First-principles data

In the lab, HgCN2 (P21/c) shows a volume of 15.25 Å³/atom (diffraction).
Task: estimate the rVV10 result for HgCN2 (P21/c).
Answer: cell volume per atom 15.7 Å³ per atom

Q: What does DFT (LDA) give for tetragonal Au4SeTe (#99)?
A: The cell volume per atom is 23.4 Å³ per atom.

Task: estimate the AM05 result for orthorhombic CdMg2O8Pt2Zn (#44).
Answer: cell volume per atom 11.6 Å³ per atom

Task: estimate the DFT (r2SCAN) result for CsKRb2Mg4P4 (I4mm) (+1% biaxial strain in the (100) plane).
Answer: cell volume per atom 27.5 Å³ per atom

Task: estimate the DFT (r2SCAN) result for tetragonal AlIn2Sc3 (#123).
Answer: cell volume per atom 21.3 Å³ per atom

Task: estimate the HISS result for Zn4SeTe3 (P4/mmm).
Answer: cell volume per atom 22.4 Å³ per atom

Task: estimate the DFT (r2SCAN) result for Ba3SiSe5 (I4/mcm).
Answer: cell volume per atom 30.5 Å³ per atom

Q: What does DFT (LDA) give for Cs2CdCl2Br2 (I4/mmm)?
A: The cell volume per atom is 32.4 Å³ per atom.

Q: What does r2SCAN+rVV10 give for tetragonal Al5Co4Ru (#123)?
A: The cell volume per atom is 11.6 Å³ per atom.

Task: estimate the DFT (r2SCAN) result for Ni3AgAu2In6 (R-3).
Answer: cell volume per atom 19.7 Å³ per atom

Q: What does DFT (PBEsol) give for cubic Ca3Se4Sr (#221)?
A: The cell volume per atom is 26.5 Å³ per atom.

Q: What does DFT (r2SCAN) give for orthorhombic Ba2O7Sb2 (#74)?
A: The cell volume per atom is 14.8 Å³ per atom.

Task: estimate the SevenNet-0 (machine-learned potential) result for In3GaP4 (Pm).
Answer: cell volume per atom 24.9 Å³ per atom

Experimentally, Au3Cu (Pm-3m) has a volume of 17.07 Å³/atom (diffraction).
Q: What does optB86b-vdW give for L12-ordered Au3Cu?
A: The cell volume per atom is 16.2 Å³ per atom.

Task: estimate the hybrid DFT (HSE06) result for CdPbBi2 (I-42d).
Answer: cell volume per atom 39.7 Å³ per atom

Q: What does hybrid DFT (HSE06) give for tetragonal MgSn2Y (#123)?
A: The cell volume per atom is 24.6 Å³ per atom.

Q: What does HISS give for Ba2Cd6BiSb (Amm2)?
A: The cell volume per atom is 29.8 Å³ per atom.

Task: estimate the optB88-vdW result for orthorhombic CuPt2W (#47).
Answer: cell volume per atom 14.8 Å³ per atom

Q: What does vdW-DF3-opt2 give for Ca3SeTe2 (Immm)?
A: The cell volume per atom is 29.6 Å³ per atom.

Task: estimate the AM05 result for tetragonal AsBaRu (#129) (remark: doubtful: it relaxed to a cell whose proportions differ from the given one's by over 8%).
Answer: cell volume per atom 26.7 Å³ per atom

Q: What does r2SCAN+rVV10 give for orthorhombic CoFeMn2 (#25) (external pressure of 4 GPa)?
A: The cell volume per atom is 9.9 Å³ per atom.

Task: estimate the DFT (r2SCAN) result for Zr3Co6Al2In (Immm).
Answer: cell volume per atom 14.3 Å³ per atom

Q: What does hybrid DFT (HSE06) give for orthorhombic CaGaSi (#47)?
A: The cell volume per atom is 21.7 Å³ per atom.

Task: estimate the r2SCAN+D3(BJ) result for monoclinic S3Sn2Te (#12).
Answer: cell volume per atom 25.6 Å³ per atom